Simulation summary

rVV10 predicts that HgSnSeTe (space group P3m1) has an average volume per atom of 34 Å3/atom.
PBEsol+D3 gives Mg2CdZnTe4 (space group Pmm2) an average volume per atom of 31 Å3/atom.
DFT-PBEsol gives NiIn4 (space group I4/mmm) a density of electronic states g(E) within roughly 0.2 eV on either side of the Fermi level of 0.449 states/eV per atom.
rev-vdW-DF2 gives Hf5S2Se6Te2 (space group P3m1) (+2.4% (0001) biaxial strain, out-of-plane dimension fixed) a density of electronic states g(E) within roughly 0.4 eV on either side of the Fermi level of 0.224 states/eV per atom, an elastic strain energy of 10.83 meV atom⁻¹ and an average in-plane stress (σ_xx + σ_yy)/2 (tensile > 0) of 2.878 GPa.
DFT (r2SCAN) gives strontium plumbate (space group Imma) (remark: doubtful) a hole effective mass (harmonic mean over directions) of 0.735 mₑ.
HSE06+D3 gives C11H13ClN2O (space group P-1) ([100] axis strained uniaxially by +0.5%) (remark: doubtful) a hole effective mass (harmonic mean over directions) of 5.855 mₑ.
MS0 predicts that Na2HI (space group P4/mmm) has a strong-absorption onset (α = 10 μm⁻¹) of 4.200 eV, a R at 589 nm of 8.359 %, an index of refraction at 589 nm of 1.813, an imaginary part of the refractive index at 589 nm of 0.000, an index of refraction at 193 nm of 1.842 and an imaginary part of the refractive index at 193 nm of 0.623.
revTPSS predicts that VCrB2 (space group Amm2) (biaxially strained by +0.75% in the (001) plane) has a density of electronic states g(E) within roughly 0.2 eV on either side of the Fermi level of 0.562 states/eV per atom and a Fermi velocity averaged over the Fermi surface of 3.465 10⁵ m/s.
TM gives Cr4WC4N (space group R-3m) a density of electronic states g(E) within roughly 0.2 eV on either side of the Fermi level of 0.666 states/eV per atom, a spin polarization ratio near the Fermi energy of 50.00 % and a maximum local spin moment of 2.261 μ_B.
In the lab, unstrained NbS (P63/mmc) shows a volume of 15.42 Å³/atom (diffraction). PET-MAD-S 1.6 (machine-learned potential) predicts that NiAs-type niobium monosulfide (space group P63/mmc) ([1-100] axis strained uniaxially by -3%) has an average volume per atom of 16 Å3/atom.
optPBE-vdW predicts that lead zirconate (space group Pbam) (biaxially strained by +3% in the (001) plane) has a m_e* of 0.40 mₑ.
DFT (LDA) gives HfZrVS6 (space group Cm) (ferromagnetic (110) planes stacked antiferromagnetically) (remark: doubtful: it includes the strain energy of another functional's geometry) an energy relative to the ferromagnetically initialized configuration of 27.08 meV per V atom.
DFT-PBEsol gives Pd2AuTl (space group P42/mmc) a computed E_gap of 0.0 eV.
hybrid DFT (HSE06) gives Sc3Sb2Te (space group P-3m1) (on the lattice of Y3Sb2Te) a bulk modulus B_0 of 34 GPa.
MACE-MPA-0 (machine-learned potential) gives Mg7In (space group P-6m2) a bulk modulus B_0 of 37 GPa.
r2SCAN+D3(BJ) predicts that Mg2ScAs2 (space group P-3m1) (-3% biaxial strain in the (10-10) plane) has a density of electronic states g(E) within roughly 0.2 eV on either side of the Fermi level of 0.429 states/eV per atom, an elastic strain energy of 15.14 meV atom⁻¹ and an average in-plane stress (σ_xx + σ_yy)/2 (tensile > 0) of -4.048 GPa.
evGW@r2SCAN gives Sr3Sb2O8 (space group R-3m) (biaxially strained by -1% in the (0001) plane) a computed E_gap of 5.7 eV.
DFT (LDA) predicts that ZrAuAl (space group Imma) (remark: doubtful: the average over energy may be far from the value at the Fermi level itself, and can even change the other way) has a density of electronic states g(E) within roughly 0.2 eV on either side of the Fermi level of 1.145 states/eV per atom.
r2SCAN+SOC predicts that CdAl2O4 (space group Imma) (+3% biaxial strain in the (001) plane) has a m_e* of 0.31 mₑ.
CHGNet 0.3.0 (machine-learned potential) gives W3GaC2 (space group P63/mmc) (at 4 GPa) an average volume per atom of 12 Å3/atom.
MACE-MPA-0 (machine-learned potential) gives Pt5Zn3 (space group Cmmm) ([001] axis strained uniaxially by -2%) an average volume per atom of 15 Å3/atom.
DFT-PBEsol gives Mn7Pd9 (space group I4/mmm) (+2.4% biaxial strain in the (110) plane) (remark: not the ground state) an average volume per atom of 15 Å3/atom.
TM predicts that HfMn3Ga8 (space group P3m1) has a density of electronic states g(E) within roughly 0.4 eV on either side of the Fermi level of 0.464 states/eV per atom, a spin polarization ratio near the Fermi energy of -8.77 % and a maximum local spin moment of 3.671 μ_B.
HLE16 gives GaBPAs (space group Pmm2) a computed E_gap of 0.9 eV.